Simulation summary

Mn₂C in Pnnm was studied in r²SCAN+rVV10, where its largest atomic magnetic moment equals 2.51 μ_B, its magnetisation μ0M equals 1.95 T, its magnitude of the spin polarization at the Fermi level equals 13 % and its magnetic energy difference ΔE = E_other − EFM (lowest-energy other order) equals 86.9 meV per magnetic atom.
Within r²SCAN, LaHfFe₂ in P2/m is found to have a volume of 20.4 Å³/atom.
HgCdGeSiP₄ in I4̄ was studied in r²SCAN+rVV10, where its ΔEf equals -0.14 eV per atom.
Within PBEsol+DMFT at 600 K with a fixed double counting, paramagnetic, Ca₄Lu₂Mn₃Al₉ in C2 (double counting: fixed, bands: pbesol, kelvin: 600) is found to have a calculated paramagnetic-phase band gap from dynamical mean-field theory of 0.0 eV, a largest screened local moment along one axis from paramagnetic DMFT of 3.50 μ_B and a largest DMFT instantaneous local moment m_inst along the spin quantisation axis of 3.64 μ_B.
MgB₇ in Imma was studied in HSE, where its calculated smallest direct band-gap energy Eg,dir equals 2.48 eV.
Within r²SCAN, Y₆Fe₃Ni in Amm2 is found to have a density of 5.35 g cm⁻³, an energy relative to competing phases of 149 meV/atom, an E_coh of 4.28 eV per atom and a DOS at the Fermi level of 0.91 per eV per atom.
InAlSe2S in Cc was studied in r²SCAN+rVV10, where its volume equals 25.8 Å³/atom.
Within PBEsol+DMFT at 600 K with a fixed double counting, paramagnetic, In₂HfTi₂Mo₄S₁₄ in P312 (double counting: fixed, bands: pbesol, kelvin: 600) is found to have a calculated paramagnetic-phase band gap from dynamical mean-field theory of 0.0 eV, a DMFT mass enhancement of 1.37, a DMFT-calculated electronic heat capacity coefficient per f.u. of 20.3 mJ/(mol K²), a largest screened local moment along one axis from paramagnetic DMFT of 0.38 μ_B and a largest DMFT instantaneous local moment m_inst along the spin quantisation axis of 1.52 μ_B.
Within PBEsol+DMFT at 600 K with a fixed double counting, paramagnetic, FePdAl₂ in Fm3̄m (double counting: fixed, bands: pbesol, kelvin: 600) is found to have a calculated paramagnetic-phase band gap from dynamical mean-field theory of 0.0 eV, a DMFT mass enhancement of 1.96, a DMFT-calculated electronic heat capacity coefficient per f.u. of 10.0 mJ/(mol K²), a largest screened local moment along one axis from paramagnetic DMFT of 0.59 μ_B and a largest DMFT instantaneous local moment m_inst along the spin quantisation axis of 1.70 μ_B.
Within GGA-PBEsol, RhTi₄N₃ in P6₃/mmc is found to have a volume of 10.7 Å³/atom.
Within r²SCAN, Fe₃Si in Pm3̄n is found to have a volume of 11.6 Å³/atom. As measured, Fe3Si (Fm-3m) has a volume of 11.34 Å³/atom (diffraction).
MgCoS₂ in P6₃/mmc was studied in r²SCAN+rVV10, where its density equals 3.71 g cm⁻³, its energy relative to competing phases equals 255 meV/atom and its E_coh equals 4.08 eV per atom.
K₂Na₂Tc₂O₃(PO₄)₂ in R32 was studied in HSE, where its largest atomic magnetic moment equals 1.40 μ_B, its magnetisation μ0M equals 0.00 T and its magnetic energy difference ΔE = E_other − EFM (lowest-energy other order) equals -317 meV per magnetic atom.
Within r²SCAN+U, AgTiO₂ in Cmc2₁ is found to have a density of 6.20 g cm⁻³, an energy relative to competing phases of 44 meV/atom and a DOS at the Fermi level of 0.17 per eV per atom.
CdZn₂CrN₄ in I4̄ was studied in r²SCAN, where its volume equals 12.2 Å³/atom.
OsSbSe in P21 was studied in r²SCAN+rVV10, where its shear modulus of elasticity equals 95 GPa and its E equals 233 GPa.
Y₂AgNiO₅ in P3 was studied in r²SCAN+U, where its density equals 5.87 g cm⁻³, its energy relative to competing phases equals 62 meV/atom and its DOS at the Fermi level equals 0.09 per eV per atom.
Ni₂HfZrS₆ in C2/m (spin-restricted) was studied in r²SCAN+rVV10, where its density equals 4.74 g cm⁻³, its E_coh equals 5.18 eV per atom and its DOS at the Fermi level equals 0.612 per eV per atom.
TlAuSe2 in P4/mbm was studied in r²SCAN+rVV10, where its density equals 8.72 g cm⁻³, its E_coh equals 3.14 eV per atom and its DOS at the Fermi level equals 0.065 per eV per atom.
Ta3Mn3C in Fd-3m (double counting: fixed, bands: pbesol, kelvin: 600) was studied in PBEsol+DMFT at 600 K with a fixed double counting, where its magnetic-ion character at the poorer band edge in DMFT, set to 0 if gapless or if a wide band determines the gap equals 0.00 %.
Cd₂Zn₃O₅ in Cmc2₁ was studied in r²SCAN, where its density equals 6.54 g cm⁻³, its energy relative to competing phases equals 60 meV/atom and its E_coh equals 3.50 eV per atom.
Y₂ZrGeSe₆ in P1̄ was studied in r²SCAN+rVV10, where its calculated band gap Eg equals 0.67 eV.
RhSiSe₃Cl in P2₁/m was studied in r²SCAN+rVV10, where its density equals 4.73 g cm⁻³, its energy relative to competing phases equals 46 meV/atom and its E_coh equals 4.03 eV per atom.
Within r²SCAN, MoCrB₄ in P3m1 is found to have a density of 6.23 g cm⁻³, an energy relative to competing phases of 11 meV/atom, an E_coh of 6.04 eV per atom and a DOS at the Fermi level of 0.22 per eV per atom.